Calculated properties

At the DFT (r2SCAN) level, a Mo-for-W substitution in orthorhombic IrWO5 (space group No. 38) (1 in 4) shows an energy of substitution of 0.71 eV.
At the PET-OMat-S (machine-learned potential) level, the (11-20) hexagonal NbAl surface (space group No. 187) (5.9 Å film) shows a surface energy γ of 1.69 J m-2.
According to PBE0@PBE, the (010) monoclinic ordered Ga0.75Al0.25As surface (space group No. 8) (9.9 Å film) has a calculated band-gap energy of 2.56 eV. As measured, Ga0.75Al0.25As (alloy, F-43m) has a band gap of 1.81 eV (film, 300 K, direct, reflectivity).
At the DFT-PBE level, a neutral Nb vacancy in a sheet of NbS2 (36-atom cell) (remark: doubtful) shows a density of states N(E) averaged over approximately EF ± 0.4 eV of 0.639 states/eV per atom.
At the DFT-PBE level, a neutral Ge interstitial in Ti5Ge3 (space group P63/mcm) (32-atom cell, Ti-rich) (remark: doubtful: it includes the strain energy of another functional's geometry) shows an E_form of 1.92 eV.
At the DFT-PBEsol level, a Ge-for-Al substitution in cubic MnAl12 (space group No. 204) (1 in 24) shows a density of states N(E) averaged over approximately EF ± 0.4 eV of 0.309 states/eV per atom.
At the hybrid DFT (HSE06) level, the (11-20) trigonal Si3Ge2Sn surface (space group No. 156) (6.0 Å film, hydrogen-capped) shows a CBM depth below vacuum of 3.05 eV.
At the DFT-PBE level, the (11-20) hexagonal WCr2P3 surface (space group No. 187) (7.8 Å film) (remark: doubtful) shows a vacuum work function of 4.61 eV.
At the optB88-vdW level, neutral antisite Ti on the Ba sublattice (site 2 of 2) in monoclinic Ba2SrTi3O9 (space group No. 6) (30-atom cell) (remark: doubtful: the moment doesn't fit the electron count, so bands are partly filled on this k-mesh) shows a net spin magnetisation per cell of 1.746 Bohr magnetons and a maximum atom-resolved spin moment of 0.950 Bohr magnetons.
According to DFT-PBE, delta′-dititanium nitride (remark: doubtful: it includes the strain energy of another functional's geometry) has an E_f of -1.34 eV/atom. In the lab, Ti2N (P42/mnm) shows a formation enthalpy of -397.4 kJ/mol (handbook value quoted as experimental).
According to DFT-PBE, an In-for-Sc substitution in cryolite-type Na3ScCl6 (1 in 4) has a calculated widest band gap in the vicinity of the Fermi level of 3.849 eV and a calculated energy gap between occupied and unoccupied states of 3.849 eV.
According to PBE+D3(BJ), Ga4Te2SeS (space group P3m1) has an a-axis lattice constant of 3.899 angstrom and a length of lattice vector c of 16.14 angstrom.
According to DFT (r2SCAN), a slab cut parallel to the (100) plane of GaAl2As3 (about 10 Å thick ({110} on the underlying cubic axes), with Sb for the outermost As) has a CBM depth below vacuum of 4.28 eV.
According to DFT (LDA), a neutral Zn vacancy (site 1 of 3) in 9R-ZnS (space group R3m) (24-atom cell) (remark: doubtful: the moment doesn't fit the electron count, so bands are partly filled on this k-mesh) has a net spin magnetisation per cell of 0.592 Bohr magnetons and a maximum atom-resolved spin moment of 0.114 Bohr magnetons.
According to MACE-MPA-0 (machine-learned potential), the (0001) rhombohedral AgCu3O2 surface (space group No. 166) (6.1 Å film) has a surface energy γ of 0.29 J m-2.
At the HSE06@PBE level, the (11-20) rhombohedral ordered Sr0.5Ca0.5Br2 surface (space group No. 166) (10.4 Å film) shows a valence band maximum below the vacuum level of 6.78 eV.
According to DFT-PBE, Ge substituting for Ga in GaAlNAs (space group P3m1) (1 in 9) has a density of states N(E) averaged over approximately EF ± 0.4 eV of 0.145 states/eV per atom.
At the DFT-PBE level, orthorhombic CsYCdSe3 (space group No. 63) shows an a-axis lattice constant of 4.302 angstrom, a b-axis lattice constant of 16.36 angstrom, a length of lattice vector c of 11.21 angstrom, a crystallographic density Dx of 4.809 g cm⁻³, a ⟨dNN⟩ of 2.865 angstrom and an average nearest-neighbor distance around Se (CN = 3) of 2.811 angstrom. As measured, CsYCdSe3 (Cmcm) has a = 4.239, b = 15.819, c = 11.064 Å (153 K, diffraction, on the paper's own axes) and a density of 5.114 g/cm³ (orthorhombic, 153 K, calculated from X-ray cell).
According to PBE+D3(BJ), monoclinic In5GaSe6 (space group No. 8) has an a-axis lattice constant of 16.69 angstrom, a b-axis lattice constant of 3.988 angstrom, a length of lattice vector c of 12.36 angstrom, a crystallographic density Dx of 5.429 g cm⁻³, a ⟨dNN⟩ of 2.612 angstrom and a lattice parameter β (conventional cell) of 123.8 degrees.
According to DFT-PBE, neutral H at an interstitial site in cubic Si7C (space group No. 215) (32-atom cell, Si-rich) has an E_form of 0.21 eV.
At the vdW-DF-cx level, Ge2TeSe (space group Pmc21) (remark: doubtful: it includes the strain energy of another functional's geometry) shows an E_f of -0.17 eV/atom.
At the HSE06@PBE level, the (001) rock-salt barium oxide surface (8.4 Å film) shows a valence band maximum below the vacuum level of 4.24 eV. In the lab, BaO (Fm-3m) shows an ionisation energy of 5 eV (photoemission threshold).
At the PBEsol+U level, tetragonal ordered Mg0.25Cd0.5Zn0.25Se (space group No. 82) shows a harmonic mean of the directional hole effective masses of 0.273 m₀.
At the rigid-ion Morse (force field) level, the (010) monoclinic zirconia surface (5.2 Å film) shows a surface energy γ of 3.77 J m-2. As measured, ZrO2 (monoclinic, P21/c) has a mean surface energy of 1.9 J/m² (surface enthalpy, derived from calorimetric data).